Computed values

Within DFT-PBE, Sr2GaSbO6 (I4/m) (remark: doubtful) is found to have a direction-averaged hole mass mh (harmonic mean) of 1.319 mₑ.
Within LAK, In2HfSiO7 (Cm) is found to have a computed energy gap of 3.51 eV.
δ-WN (-0.8% uniaxial strain along [1-100]) was studied in DFT (LDA), where its volume per atom equals 9.9 Å3/atom. Measurements on unstrained WN (P-6m2) find a volume of 10.23 Å³/atom (diffraction).
Ba2ZrTaO6 (P4/mmm) was studied in DFT-PBEsol, where its B0 equals 177 GPa.
Pt4GeV (P-6m2) (+1.2% biaxial strain in the (0001) plane) was studied in AM05, where its net magnetic moment μ equals 0.17 Bohr magnetons per atom.
Sc3GaAl2N6 (Amm2) (-1.2% biaxial strain in the (100) plane) was studied in DFT-PBEsol, where its computed energy gap equals 1.51 eV.
Within DFT-PBEsol, antifluorite Na2Se (+2% biaxial strain in the (110) plane) is found to have a strain energy per atom of 2.320 meV/atom and an average in-plane stress (tensile positive) of 0.972 GPa.
Within DFT-PBEsol, IrCu2 (I4/mmm) is found to have a ΔEf of 0.15 eV per atom.
Within DFT-r2SCAN, RuNi (P4/mmm) is found to have a N(E) within ~0.2 eV of EF of 1.226 states/eV per atom and an avg. Fermi velocity vF of 4.045 10⁵ m/s.
MoNi2Si6 (P-3m1) (at 5 GPa) was studied in DFT-PBE, where its volume per atom equals 13.8 Å3/atom.
Within DFT-PBE, L12 Mg3In (Pm-3m) is found to have a B0 of 40 GPa.
InSi2VO8 (I-4m2) was studied in PET-MAD-S 1.6 (machine-learned potential), where its volume per atom equals 10.1 Å3/atom.
Cd2Ge2SSeTe2 (Pm) was studied in rev-vdW-DF2, where its computed energy gap equals 0.00 eV.
Within DFT-PBE, Pd (Fm-3m) is found to have a volume per atom of 15.3 Å3/atom. Experimentally, it has a volume of 14.75 Å³/atom (diffraction).
Within DFT-r2SCAN, bcc W is found to have a N(E) within ~0.2 eV of EF of 0.391 states/eV per atom, an avg. Fermi velocity vF of 8.431 10⁵ m/s, a polycrystalline shear modulus in the Voigt-Reuss-Hill approximation of 159.9 GPa, an aggregate Young's modulus Y (VRH) of 411.3 GPa, a C11 of 551.0 GPa and a C12 of 205.1 GPa. When W (Im-3m) is measured, the shear modulus is 161 GPa (polycrystal, 293 K), the Young's modulus is 411 GPa (isotropic), the C11 is 523 GPa (cubic, single crystal, 298 K, adiabatic) and the C12 is 204.5 GPa (single crystal, 298 K).
Within LAK, TiYO3 (P3m1) (at 20 GPa) is found to have a N(E) within ~0.2 eV of EF of 0.326 states/eV per atom, a spin polarisation near the Fermi level of 100 % and a maximum atom-resolved spin moment of 0.910 μB. When TiYO3 (Pnma) at ambient pressure is measured, the ordered moment is 0.753 μB (for Ti, 2 K, neutron powder diffraction).
Fe4Co3Ni (Cmmm) was studied in PET-OMat-S (machine-learned potential), where its volume per atom equals 11.5 Å3/atom.
GaAl2BN4 (P3m1) (at 3 GPa) was studied in DFT-PBEsol, where its length of lattice vector a equals 3.000 Å, its c-axis lattice parameter equals 9.726 Å, its mass density equals 4.175 g/cm^3, its average distance from each atom to its closest neighbor equals 1.764 Å, its shortest Ga–X distance (X in the first shell) equals 1.885 Å and its longest Ga–neighbour distance in the first coordination sphere equals 1.925 Å.
Within DFT-PBE, CaCdAsI (Pmm2) is found to have a ΔEf of -0.77 eV per atom.
TiWO5 (I4mm) (at 8 GPa) was studied in DFT-PBE, where its length of lattice vector a equals 5.142 Å, its c-axis lattice parameter equals 8.855 Å, its mass density equals 4.422 g/cm^3 and its average distance from each atom to its closest neighbor equals 1.833 Å.
TiCuPtAl (P4mm) was studied in DFT-PBEsol (remark: doubtful), where its ωp ∥ c equals 4.636 eV and its c-axis resistivity–mean free path product equals 12.19 10⁻¹⁶ Ω m².
SnGe7 (Cm) (+2% biaxial strain in the (001) plane) was studied in DFT-PBEsol, where its length of lattice vector a equals 13.83 Å, its length of lattice vector b equals 4.169 Å, its c-axis lattice parameter equals 7.020 Å, its mass density equals 5.239 g/cm^3, its average distance from each atom to its closest neighbor equals 2.495 Å and its shortest Sn–X distance (X in the first shell) equals 2.605 Å.
Fe7Pd (Cmmm) was studied in DFT-PBE, where its N(E) within ~0.2 eV of EF equals 0.922 states/eV per atom, its spin polarisation near the Fermi level equals 4.03 % and its maximum atom-resolved spin moment equals 2.673 μB.
Within HSE06@PBE, InGa2N3 (P3m1) (+2.4% uniaxial strain along [1-100], other dimensions held) is found to have a computed lowest direct bandgap of 1.388 eV.
Ti3Zn (Pm-3m) was studied in PW91 (remark: doubtful), where its avg. Fermi velocity vF equals 1.826 10⁵ m/s.
Ta10Ge5Si (Fmm2) (+1.2% biaxial strain in the (001) plane) was studied in DFT-PBEsol, where its length of lattice vector a equals 9.428 Å, its length of lattice vector b equals 12.08 Å, its c-axis lattice parameter equals 9.229 Å, its mass density equals 13.91 g/cm^3, its average distance from each atom to its closest neighbor equals 2.613 Å and its shortest Ge–X distance (X in the first shell) equals 2.489 Å.
MnCo (P-6m2) (+1.5% uniaxial strain along [0001]) was studied in MEAM (force field), where its volume per atom equals 11.6 Å3/atom.
TiGeSi (C2/c) (+0.5% uniaxial strain along [100]) was studied in DFT-PBE, where its longest Si–neighbour distance in the first coordination sphere equals 2.862 Å and its mean transverse strain ε_trans equals -0.078 %.
Au2PbSnTe4 (I-4) was studied in PET-OMAD-S (machine-learned potential), where its ΔEf equals 0.00 eV per atom.
Within revTPSS, Ta4GeC3 (P-43m) (remark: doubtful: it includes the strain energy of another functional's geometry) is found to have a ΔEf of 0.16 eV per atom.
HgZnS2 (R3m) (-2.4% biaxial strain in the (11-20) plane) was studied in DFT-PBEsol, where its strain energy per atom equals 8.719 meV/atom and its average in-plane stress (tensile positive) equals -2.516 GPa.
Within DFT (LDA), In3Al2P5 (R3m) (+2.4% biaxial strain in the (0001) plane) is found to have a direction-averaged hole mass mh (harmonic mean) of 0.183 mₑ.